{"formula": "CoNi2Sn4", "sg": "C2/m", "xc": "MACE-MPA-0 (machine-learned potential)", "cell volume per atom [A^3/atom]": 18}
{"formula": "BiSb3S2Se2Te2", "sg": "Pm", "xc": "rev-vdW-DF2", "cell volume per atom [A^3/atom]": 29}
{"formula": "Sr4Ti2MoRuO12", "sg": "I4/mmm", "xc": "r²SCAN", "cell volume per atom [A^3/atom]": 12}
{"formula": "HfMoSn3Se10", "sg": "Cm", "xc": "rev-vdW-DF2", "cell volume per atom [A^3/atom]": 26}
{"formula": "Ba2CaFeSe6", "sg": "C2/m", "xc": "GGA-PBEsol", "cell volume per atom [A^3/atom]": 27}
{"formula": "Sb4STe5", "sg": "Cm", "xc": "SevenNet-0+D3(BJ) (machine-learned potential)", "cell volume per atom [A^3/atom]": 30}
{"formula": "Na2Li2ZrS4", "sg": "C2/m", "xc": "HSE", "cell volume per atom [A^3/atom]": 21}
{"formula": "Bi2Pd", "sg": "Fm-3m", "xc": "PET-MAD-S 1.6 (machine-learned potential)", "cell volume per atom [A^3/atom]": 27, "observed": "Bi2Pd (I4/mmm): volume = 24.46 Å³/atom (diffraction)"}
{"formula": "LaPtPdGa2", "sg": "P4/nmm", "xc": "GGA-PBEsol", "cell volume per atom [A^3/atom]": 19}
{"formula": "Pb6Sn6S8Te3Se", "sg": "Cm", "xc": "PET-OMAD-S (machine-learned potential)", "cell volume per atom [A^3/atom]": 27}
{"formula": "SrZrSb2O8", "sg": "Cmmm", "xc": "r²SCAN", "cell volume per atom [A^3/atom]": 13}
{"formula": "KAg3ZrS4", "sg": "P-43m", "xc": "HSE", "cell volume per atom [A^3/atom]": 28}
{"formula": "BaSrAg2Sn12", "sg": "I4/mmm", "xc": "PET-MAD-S 1.6 (machine-learned potential)", "cell volume per atom [A^3/atom]": 30}
{"formula": "HfZr2Ni4Ge2Si2", "sg": "Immm", "xc": "r²SCAN", "cell volume per atom [A^3/atom]": 14}
{"formula": "CoSn8", "sg": "P-62m", "xc": "GGA-PBEsol", "cell volume per atom [A^3/atom]": 24}
{"formula": "La4As3N", "sg": "Pm-3m", "xc": "r²SCAN", "cell volume per atom [A^3/atom]": 27}
{"formula": "AgAu3Hg2O8", "sg": "P-1", "xc": "GGA-PBEsol", "cell volume per atom [A^3/atom]": 13}
{"formula": "La8As3PSe4", "sg": "C2", "xc": "r²SCAN", "cell volume per atom [A^3/atom]": 29}
{"formula": "CdZnTe2", "sg": "I-42d", "xc": "SCAN+rVV10", "cell volume per atom [A^3/atom]": 31}
{"formula": "BaCa3Pd2O6", "sg": "C2", "xc": "GGA-PBEsol", "cell volume per atom [A^3/atom]": 14}
{"formula": "KAg3Te2", "sg": "C2/m", "xc": "r²SCAN", "cell volume per atom [A^3/atom]": 28, "observed": "volume = 27.66 Å³/atom (diffraction)"}
{"formula": "Sc2AgAuAl2", "sg": "P3", "xc": "GGA-PBEsol", "cell volume per atom [A^3/atom]": 18}
{"formula": "HfSe5", "sg": "Cmcm", "xc": "r2SCAN+D3(BJ)", "cell volume per atom [A^3/atom]": 26}
{"formula": "Pt4TiSi3", "sg": "Cmm2", "xc": "GGA-PBEsol", "remark": "doubtful: the cells may differ in a second way, such as a distortion that only some of them made, so their differences needn't come from the stated change", "cell volume per atom [A^3/atom]": 15}